{"formula": "O3-NaScO2", "xc": "r2SCAN", "volume [Å³/atom]": 11.6, "measured": "volume 11.77 Å³/atom (diffraction)"}
{"formula": "CuHg2AlTe4", "sg": "I-4", "case": "temperature: 300, grain: 20", "xc": "PBEsol", "remark": "without scattering by electrons", "lattice thermal conductivity in its best direction at 300 K by the Boltzmann equation in PBEsol [W/(m K)]": 1.75, "mean lattice thermal conductivity with one isotope of each element at 300 K by the Boltzmann equation in PBEsol [W/(m K)]": 1.68, "lattice thermal conductivity along a at 300 K by the Boltzmann equation in PBEsol [W/(m K)]": 1.64, "lattice thermal conductivity along b at 300 K by the Boltzmann equation in PBEsol [W/(m K)]": 1.64, "lattice thermal conductivity along c at 300 K by the Boltzmann equation in PBEsol [W/(m K)]": 1.75}
{"formula": "VReO4 (vanadium rhenium oxide)", "sg": "C2/m, no. 12", "xc": "r2SCAN", "calculated band gap [eV]": 0.00}
{"formula": "Sc5Sb4S", "sg": "C2/m, no. 12", "xc": "Meep, on r2SCAN", "wire-grid extinction ratio at 365 nm [dB]": 28.0, "wire-grid transmittance at 365 nm [%]": 65}
{"formula": "BaMn2O4 (barium manganese oxide)", "sg": "Pbcn, no. 60", "xc": "r2SCAN+U", "largest atomic moment [μB]": 3.23, "magnetisation [T]": 0.00, "lead of parallel spins over the best other order [meV per magnetic atom]": -76}
{"formula": "NaGaO2 (sodium gallium oxide)", "sg": "R-3m, no. 166", "case": "wavelength: 589", "xc": "HSE06", "refractive index at 589 nm on HSE06's bands": 1.77, "birefringence at 589 nm on HSE06's bands": 0.068}
{"formula": "Ca4Hf4O11 (calcium hafnium oxide)", "sg": "Pm, no. 6", "xc": "HSE06", "calculated band gap [eV]": 1.52}
{"formula": "Ag2CdSiSe4", "sg": "I-4, no. 82", "xc": "ensemble Monte Carlo (on r2SCAN's valleys corrected by HSE06)", "remark": "with imaginary phonons left out", "fall of the electrons' velocity between the field of its maximum and twice that field [%]": 32, "maximum drift velocity of electrons [10⁷ cm/s]": 1.608, "field at which electrons reach 90% of their maximum velocity [kV/cm]": 20, "electron mobility along the field by Monte Carlo [cm²/(V s)]": 820, "field at the electrons' peak velocity [kV/cm]": 27, "mean energy of electrons at 100 kV/cm [eV]": 0.903}